First-principles data

| Formula | Space group | Case | Method | Result | observed |
|---|---|---|---|---|---|
| cubic K2SiF6 | Fm-3m | - | HSE06 | calculated band gap 9.73 eV | optical gap 9.6 eV (powder, 7.3 K, exciton peak in synchrotron VUV luminescence excitation spectrum) |
| TaIr2Zn | I4/mmm | - | PBEsol | resistivity of a square wire of width 8 nm at 300 K 6.4 uOhm cm | - |
| (NOF2)(BF4) | Cm | - | optB86b-vdW | ρ_calc 2.22 g/cm3; energy above the lowest-energy combination of other phases 54 meV/atom | - |
| KN3 | C2/m | gap: HSE06, wavelength: 589, thickness: 500 | r2SCAN with independent particles and HSE06's gap, at long wavelengths | index of refraction n(λ → ∞) at the independent-particle level 1.72; long-wavelength birefringence in the independent-particle approximation 0.759 | KN3 (I4/mcm): size of the birefringence 0.14 (at 589 nm, approximate value) |
| CsRbBr5Cl | Pmn21 | - | the Bethe-Salpeter equation (on r2SCAN's bands) | S_1 exciton binding energy (BSE) 2.055 eV; splitting between the lowest singlet and the first non-dark singlet 1262 meV; ΔE_ST 612.5 meV | - |
| CaSn(BO3)2 | R-3 | - | r2SCAN | maximum zone-center phonon frequency without the nonanalytic correction 1241 1/cm; phonon frequency ω of the strongest Raman-active mode with 120 < ω < 400 cm⁻¹ 385 1/cm; dS/dΩ of the strongest Raman line within 120–400 cm⁻¹ 18.0 10⁻⁹ per cm and steradian; combined scattering efficiency of all Raman peaks from 120 to 400 cm⁻¹ (longitudinal optical phonons omitted) 30.2 10⁻⁹ per cm and steradian; integrated intensity of the strongest Raman peak between 120 and 400 cm⁻¹ relative to the whole spectrum 11 % | - |
| Cs2ZnSiTe4 | C2 | - | r2SCAN | ρ_calc 4.38 g/cm3; energy above the lowest-energy combination of other phases -8 meV/atom; atomization energy per atom 2.87 eV/atom | - |
| La3PH4S | I4mm | - | r2SCAN | ρ_calc 5.08 g/cm3; energy above the lowest-energy combination of other phases 107 meV/atom; atomization energy per atom 4.29 eV/atom; DOS at the Fermi level 0.12 per eV per atom | - |
| LiAlSi2O6 | C2/c | - | r2SCAN | cell volume per atom 9.7 Å³ per atom | volume 9.73 Å³/atom (293 K, diffraction) |
| LiF | R3m | - | HSE06 | calculated minimum vertical gap between the valence and conduction bands 10.05 eV | LiF (NaCl structure, Fm-3m): band gap 13.6 eV |
| TeO2 | P212121 | - | r2SCAN+rVV10 | pressure derivative of the average refractive index (dn/dP) 20.86 10⁻³ per GPa; largest longitudinal-mode acousto-optic figure of merit 56.41 10⁻¹⁵ s³/kg; largest Brillouin scattering figure of merit n⁷p²/ρv 1063 10⁻⁹ m² s/kg | - |
| Ni2TaTe3 | P21/m | - | r2SCAN+rVV10 | ΔH_f -0.38 eV/atom | - |